DFT results

Ca2TiSnO6 (P4/mmm) was studied in PBE, where its mean electron effective mass equals 0.67 electron masses.
RbNaLi2O2 (Pmn21) was studied in PBEsol, where its longest distance from Na to its first shell of neighbours equals 2.509 Å.
Within revPBE+D3(BJ), elemental selenium (Se) (P3121) ((0001) biaxial strain, ε = -1.2%) (remark: without LO-TO splitting) is found to have a highest zone-center phonon frequency of 202 cm⁻¹. As measured, unstrained Se (trigonal, P3121) has a highest zone-centre phonon of 237 cm⁻¹ (A1 Raman).
orthorhombic tridymite (silicon(IV) oxide) (C2221) ((001) biaxial strain, ε = +1%) was studied in PBE, where its volume equals 16.0 Å³ per atom. Experiment gives unstrained SiO2 (C2221) a volume of 15.08 Å³/atom (diffraction).
Within rVV10, germanium disulphide (GeS2) (Ibam) is found to have a volume of 25.9 Å³ per atom. In experiments on GeS2 (I-42d), the volume is 22.88 Å³/atom (diffraction).
Pb3Cl5Br (Cmc21) (at 4.5 GPa) was studied in r²SCAN (remark: doubtful), where its mean electron effective mass equals 0.70 electron masses.
Within MS2, Ti2CoAl (P4/mmm) is found to have a density of states within about 0.2 eV of the Fermi level of 0.903 states/eV per atom, a mean Fermi velocity of 2.486 10⁵ m/s, a spin polarisation near the Fermi level of 12.61 % and a largest spin moment on one atom of 1.079 μB.
Within MACE-MPA-0 (machine-learned potential), Cu6S4SeTe (P3m1) is found to have a formation energy of -0.16 eV per atom.
CsCu2Br3 (Cmcm) (-1% uniaxial strain along [010]) was studied in PBE+D3(BJ), where its hole mass (harmonic mean over directions) equals 1.889 m_e.
PdPtSeTe (Pmm2) was studied in SevenNet-0 (machine-learned potential), where its volume equals 24.4 Å³ per atom.
ordered SnS1.5Te0.5 (Ima2) ([100]–[001] shear strain: +1.5%) was studied in PBE, where its mean distance to the nearest neighbour equals 2.659 Å, its shortest distance from S to its first shell of neighbours equals 2.596 Å and its longest distance from S to its first shell of neighbours equals 2.674 Å.
Within PBE+D3(BJ), WCrS2Se2 (P3m1) (-1% biaxial strain in the (0001) plane) is found to have a lowest optical phonon at the zone centre (negative if imaginary) of 32.11 cm⁻¹.
Within PBEsol, cubic perovskite lanthanum aluminium oxide (+2% biaxial strain in (111), no Poisson relaxation) is found to have a lowest optical phonon at the zone centre (negative if imaginary) of 109.0 cm⁻¹.
SnSi6C7 (R3m) ((11-20) biaxial strain, ε = +1%) was studied in MACE-MPA-0 (machine-learned potential), where its volume equals 11.5 Å³ per atom.
Within r²SCAN, IrRh (P4/mmm) is found to have a density of states within about 0.2 eV of the Fermi level of 1.098 states/eV per atom and a mean Fermi velocity of 6.245 10⁵ m/s.
ordered Sn0.25Si0.25Ge0.5 (R3m) ((0001) biaxial strain, ε = +1.6%) was studied in LAK, where its density of states within about 0.2 eV of the Fermi level equals 0.019 states/eV per atom.